Computed values

compound & space group & theory & average volume per atom [Å^3/atom] & measured \\
\hline
orthorhombic tin monosulfide & Pnma, No. 62 & PBE0 & 25.3 & volume = 24.54 Å³/atom (diffraction) \\
CsCl-type TmCd & Pm3̄m, No. 221 & HSE06+D3 & 23.7 & volume = 24.21 Å³/atom (diffraction) \\